Ni2Pd2Pt5 (C2/m)
functional: r²SCAN
formation energy: -0.07 eV per atom

Cs2NbTe3 (Cmcm)
functional: r2SCAN+rVV10 shifted to the HSE06 gap
refractive index at long wavelengths: 2.47
electronic permittivity: 6.12
refractive index at 589 nm: 2.69
birefringence at long wavelengths: 0.399
birefringence at 589 nm: 0.363
onset of direct absorption at 1 per μm: 1.67 eV

La2Au4Al3Si (P-4m2)
functional: r²SCAN
reflectance (450 nm): 52 %
reflectance (550 nm): 55 %
reflectance (633 nm): 50 %
reflectance (650 nm): 50 %

GdFe2B2 (I4/mmm)
functional: r²SCAN
magnetisation: 0.80 T
spin polarisation at Fermi level: 28 %

MnNi4Ga (C2/m)
functional: r²SCAN
field gradient Vzz (Mn): 0.96 ×10²¹ V/m²
field gradient's asymmetry (Mn): 0.61
quadrupole coupling size (Mn): 7.69 MHz
highest NQR line (Mn): 2.17 MHz
field gradient Vzz (Ga): 0.27 ×10²¹ V/m²
field gradient's asymmetry (Ga): 0.16

K4SnSb2F14 (P-1)
functional: r²SCAN
distance to the next valence band: 0.28 eV

Fr2Ga2As2O (C2/m)
functional: r2SCAN+rVV10
electron mass (along b): 0.12 m_e
electron mass (at 13° from a): 0.47 m_e
electron mass (at 13° from the normal to the ab plane): 2.7 m_e

Mg4Pt2In3 (C2/m)
functional: r²SCAN
nearest neighbours (Mg–Pt): 2.67 Å
nearest neighbours (Pt–In): 2.79 Å

ZrTaVO6 (P4_2nm)
functional: r2SCAN+U
largest spin moment within a sphere: 1.55 μB
best other order less best altermagnet: -0.9 meV per magnetic atom

L21 PrAu2In
functional: r²SCAN
volume: 22.6 Å³ per atom
lab value: volume = 21.95 Å³/atom (diffraction)

Rb3Mg2H7 (I4/mmm)
functional: r²SCAN
electron density of states mass: 1.6 m_e
effective density of conduction states at 300 K: 5.2e+19 per cm³
distance to the next conduction band: 0.81 eV
hole mass: 1.4 m_e
hole density of states mass: 4.5 m_e
effective density of valence states at 300 K: 2.4e+20 per cm³

Pu7GeBr12 (R-3)
functional: r2SCAN+U
electrons per atom (filled shells, Pu 6d): 1.5
electrons per atom (filled shells, Pu 5f): 5.7
band centre from the Fermi level (filled shells, Pu 5f): -1.14 eV
electrons per atom (filled shells, Ge 4s): 1.2
band centre from the Fermi level (filled shells, Ge 4s): -8.09 eV
electrons per atom (filled shells, Ge 4p): 3.0

YZn2Ga (P63/mmc)
functional: r²SCAN
mean Bader basin volume (Y): 16.2 Å³
mean Bader basin volume (Zn): 18.2 Å³
mean Bader basin volume (Ga): 21.2 Å³

YbGa2 (P6/mmm)
functional: r²SCAN
volume: 20.4 Å³ per atom
lab value: YbGa2 (P63/mmc): volume = 20.60 Å³/atom (293 K, diffraction)

Y3Co2Ga (P4/mmm)
functional: r²SCAN
resistivity times mean free path along worst axis: 189 ×10⁻¹⁶ Ω m²

Y3MgN (R-3c)
functional: r²SCAN
reflectance (450 nm): 47 %
reflectance (550 nm): 44 %
reflectance (633 nm): 46 %
reflectance (650 nm): 47 %

ZrPdAu (I4mm)
functional: r²SCAN
electrons per atom (filled shells, Zr 4d): 3.0
band centre from the Fermi level (filled shells, Zr 4d): -2.86 eV
electrons per atom (filled shells, Pd 4d): 9.3
band centre from the Fermi level (filled shells, Pd 4d): -3.31 eV
electrons per atom (filled shells, Au 5d): 9.5
band centre from the Fermi level (filled shells, Au 5d): -5.30 eV

Cr4AlSi (P4/mmm)
functional: r²SCAN
formation energy: -0.10 eV per atom

Rb3La2YS6 (C2/m)
functional: r2SCAN+rVV10 shifted to the HSE06 gap
refractive index at long wavelengths: 2.13
electronic permittivity: 4.52
refractive index at 589 nm: 2.22
birefringence at long wavelengths: 0.096
birefringence at 589 nm: 0.119
Abbe number: 15

Ti4AlSnN2 (P-6m2)
functional: r²SCAN
mean Bader basin volume (Ti): 10.2 Å³
mean Bader basin volume (Al): 21.5 Å³
mean Bader basin volume (Sn): 24.0 Å³
mean Bader basin volume (N): 11.6 Å³

HfZr2Rh5 (Pbam)
functional: r²SCAN
plasma frequency: 2.95 eV
rms Fermi velocity: 3.76 ×10⁵ m/s
resistivity times mean free path: 23.8 ×10⁻¹⁶ Ω m²
lowest plasma frequency: 2.52 eV
highest plasma frequency: 3.22 eV
resistivity times mean free path along best axis: 21.2 ×10⁻¹⁶ Ω m²

C6H10N4O6 (C2/c)
functional: r2SCAN+rVV10
mean Bader basin volume (C): 10.4 Å³
mean Bader basin volume (H): 3.9 Å³
mean Bader basin volume (O): 16.3 Å³
mean Bader basin volume (N): 9.3 Å³

ordered Hf0.5Zr0.5Fe (P4/mmm)
functional: r2SCAN + spin-orbit coupling
magnetic anisotropy constant: 1.90 MJ/m³
magnetic anisotropy energy: 0.37 meV per magnetic atom

Sr2Au3Al4Sb (P-4m2)
functional: r²SCAN
volume: 22.1 Å³ per atom